Pb₆Cd₂S₃Se₅ (Pm) by DFT-r2SCAN => formation energy per atom -0.7 eV atom⁻¹
La₂Ni₅Si₄ (Fmmm) by DFT-PBE => net spin moment 0.0 Bohr magnetons per atom
Al₄NAs₃ (R3m) by DFT-PBE => calculated bandgap energy 0.0 eV
TeMoO₆ (P4/mbm) by CHGNet 0.3.0 (machine-learned potential) => lowest zone-center optical phonon frequency (negative if imaginary) -76.42 cm-1
B2 HfCo by PET-OMat-S (machine-learned potential) => bulk modulus B0 143 GPa
GeTiO4 (Cmmm) by LDA+U => calculated bandgap energy 1.3 eV
In₂SeS (P6̄m2) by PET-OMat-S+D3(BJ) (machine-learned potential) => single-crystal elastic constant C44 10.61 GPa, Voigt-Reuss-Hill Poisson ratio ν_VRH 0.279
TiSi₂O₆ (C2) by DFT-HSE06 => calculated bandgap energy 6.1 eV
BiSe₃ (R3m) by DFT-r2SCAN (remark: doubtful: it includes the strain energy of another functional's geometry) => formation energy per atom 0.2 eV atom⁻¹
Pb₃Zr₂TiO₉ (Pm), -2% (001) biaxial strain by DFT-PBEsol => elastic strain energy 4.147 meV/atom, mean biaxial stress (tension positive) -2.083 GPa
tetragonal WSi₂, (001) biaxial strain, ε∥ = -3.6%, ε⊥ = 0 by WC (remark: doubtful: differences from other cells or methods may come from unequal k-meshes, smearings or other settings; without LO-TO splitting) => highest-frequency Γ mode without LO–TO splitting 464 cm-1; vs experiment: WSi2 (I4/mmm): highest zone-centre phonon = 450 cm⁻¹ (film, Raman scattering)
HfTiGe₂Si₂ (F222), uniaxial [100] strain of -2% by DFT-PBEsol => calculated bandgap energy 0.0 eV
Cu6GaBi (P-6m2), +1% biaxial strain in the (0001) plane, other dimensions held by DFT-PBE => mean nearest-neighbor separation 2.603 angstrom, distance from bismuth to the closest atom in its first coordination shell 2.813 angstrom, d_max from Bi to its first coordination shell 2.866 angstrom
Au₃CuSn₂ (Immm) by rSCAN (remark: doubtful: it includes the strain energy of another functional's geometry) => formation energy per atom -0.1 eV atom⁻¹
H₂CdO₂ (P3̄m1) by HSE06@PBE => calculated bandgap energy 3.2 eV; vs experiment: H2CdO2 (P-3m1): band gap = 4.45 eV (nanostructure, 40 nm, optical absorption)
HfSnTe₄ (P2/m) by optB88-vdW => formation energy per atom -0.5 eV atom⁻¹
Mn₂Sn₄O₉F₂ (C2/m) by PBE+U => highest spin magnetic moment among all atomic sites 4.660 μB
SrFeBO₄ (Ccc2) by DFT-r2SCAN => highest spin magnetic moment among all atomic sites 3.940 μB
HfTaCN (P3m1) by DFT-PBEsol => theoretical density 13.88 g/cm3, mean nearest-neighbor separation 2.252 angstrom, a-axis length 3.047 angstrom, c-axis length 5.737 angstrom, mean distance between the tantalum site and the 6 closest atoms 2.241 angstrom
Ba₂PbTiO₆ (Fm3̄m) by MACE-MPA-0 (machine-learned potential) => formation energy per atom -2.5 eV atom⁻¹
RbKRe4As4 (C2/m), +0.5% biaxial strain in the (010) plane by DFT-PBE => calculated bandgap energy 0.0 eV
2H-GaS, -1.6% (0001) biaxial strain by PBE+D3(BJ) => elastic strain energy 5.193 meV/atom, mean biaxial stress (tension positive) -2.306 GPa
Hg4TeSeS2 (Cm) by SevenNet-l3i5 (machine-learned potential) => GH 9.72 GPa, modulus of elasticity (Hill average) 26.96 GPa, Voigt-Reuss-Hill Poisson ratio ν_VRH 0.386, longitudinal sound velocity vl (polycrystalline) 2.672 km s⁻¹, shear sound speed (polycrystalline) 1.150 km s⁻¹, Debye characteristic temperature from elastic data 124.1 K
ScGaAl2N4 (Cm) by DFT (LDA) => formation energy per atom -1.7 eV atom⁻¹
Si₅Ge₂Sn₃ (R3m), external pressure of 3 GPa by DFT-r2SCAN (remark: doubtful) => density of states within about 0.2 eV of the Fermi energy 0.115 states/eV per atom
Ta₃Nb₅N₈ (P3m1), -0.8% (0001) biaxial strain by DFT-r2SCAN => density of states within about 0.4 eV of the Fermi energy 0.073 states/eV per atom, elastic strain energy 3.673 meV/atom, mean biaxial stress (tension positive) -6.551 GPa
TaW₃N₄ (P3̄m1) by DFT-r2SCAN => density of states within about 0.2 eV of the Fermi energy 0.279 states/eV per atom
ZnCO3 (R-3c), on the lattice of CdCO3 by DFT-PBE => electron effective mass 0.55 mₑ
Ge₅Si₃ (P3m1), uniaxial [112̄0] strain of -2.4% by CHGNet 0.3.0 (machine-learned potential) => V/N 22 A^3/atom
In3Al5N8 (P3m1), +0.75% shear strain between [1-100] and [0001] by DFT-PBEsol => electron effective mass 0.19 mₑ
AlSc₂N₃ (P3̄m1) by MACE-MPA-0 (machine-learned potential) => single-crystal elastic constant C44 133.9 GPa
WSTe (P1) by vdW-DF-C09 (remark: doubtful: it includes the strain energy of another functional's geometry) => formation energy per atom -0.5 eV atom⁻¹